## HgIn2Te3Se in P3m1
r2SCAN+rVV10 results
ρ: 6.39 g/cc
decomposition energy ΔEd (compound minus competing phases): 84 meV per atom
crystal binding energy relative to isolated atoms: 2.66 eV/atom
DOS at EF: 0.16 per eV per atom

## Ba2MoO5 in P2_12_12_1
r2SCAN results
remark: without LO-TO splitting
top zone-centre optical mode: 821 cm-1

## Ag3Au3In (1 1 2) surface in Imm2
r2SCAN results
surface energy γ: 0.8 J/m²

## BaZrS3 (10-10) surface in P6_3/mmc
r2SCAN+U results
surface energy γ: 0.5 J/m²

## Mg6GaSi2 in P-3m1
r2SCAN results
ρ: 2.33 g/cc
decomposition energy ΔEd (compound minus competing phases): 25 meV per atom
crystal binding energy relative to isolated atoms: 2.66 eV/atom
DOS at EF: 0.22 per eV per atom

## KYMg2S4 in R-3m, temperature: 300
Boltzmann equation in PET-MAD, on a structure that the potential relaxed and DFT didn't results
mean LTC at room temperature (phonon Boltzmann equation, machine-learned force field): 7.98 W/(m·K)
lattice contribution to the thermal conductivity at room temperature, maximum over all directions (Boltzmann transport, machine-learnt potential): 10.52 W/(m·K)
smallest eigenvalue of κ_lat (ML potential, phonon BTE, T = 300 K): 2.90 W/(m·K)
ratio of κL along the most conductive direction to that along the least conductive at room temperature (Boltzmann transport, ML interatomic potential): 3.62
directionally averaged lattice thermal conductivity κL of the isotopically pure crystal at room temperature from the phonon BTE with an ML potential: 8.15 W/(m·K)
phonon ⟨Γ/ω⟩ at room temperature (MLIP, BTE): 1.16 %

## MgNb2N3 in P6_322
r2SCAN, with independent particles results
k_film(248 nm): 1.68
film n at 248 nm: 2.65

## Ca4Ta2O9 in P-3c1
r2SCAN, of the electrons alone, at long wavelengths results
refractive index anisotropy (Δn): 0.031
optical refractive index: 1.907

## Cs2Nb(O2)F5 in Fmm2
r2SCAN+rVV10 results
ρ: 3.99 g/cc
decomposition energy ΔEd (compound minus competing phases): 75 meV per atom
crystal binding energy relative to isolated atoms: 4.75 eV/atom

## ordered Mg0.5Zn0.5Br2 (0 0 1) surface in P2/m
r2SCAN results
surface energy γ: 0.0 J/m²

## ordered In0.25Ga0.75N in P-43m
HSE06 results
calculated electronic band gap: 2.2 eV
experiment: In0.25Ga0.75N (alloy, wurtzite, P63mc): band gap = 2.71 eV (film, spectroscopic ellipsometry)

## CaCu3V4O12 in R-3, gap: HSE06, wavelength: 365, period: 100, width: 30, height: 150
Meep, on r2SCAN+U results
extinction ratio of the wire grid at 365 nm: 15.4 dB
wire-grid transmission for the passed polarisation at 365 nm: 72 %